DFT results

Crystal, Space group, System, measured, Functional, Result
CdCr8Ge3Se16, R3m, -, -, DFT (r2SCAN), volume 22.8 A^3/atom
CoFeP, F-43m, transition: Curie, -, PBE force theorem, Curie–Weiss temperature from the magnetic force theorem 615 K; energy width of the spin-wave dispersion within the force-theorem approach 763 meV; magnon stiffness calculated with the force theorem 86 meV Å²
Ge3Sb2O9, P6_3/m, -, -, r²SCAN+rVV10, total magnetic moment per atom 0.00 μB/atom
FeYI, P6_3/mmc, -, -, r²SCAN+rVV10, formation enthalpy -0.69 eV per atom
Ba2MgF6, P63mc, -, -, DFT (r2SCAN), total magnetic moment per atom 0.00 μB/atom
CoCuSe2Br4, Fdd2, -, -, r²SCAN+rVV10, volume 23.9 A^3/atom
infinite-layer FeSrO2, P4/mmm, transition: Néel, "Néel temperature = 473 K (by neutron diffraction and Mössbauer spectroscopy, on a powder)", "PBE force theorem, Monte Carlo", antiferromagnetic ordering temperature T_N (force theorem) 720 K
MnO, I-4m2, -, -, r²SCAN+rVV10, total magnetic moment per atom 0.00 μB/atom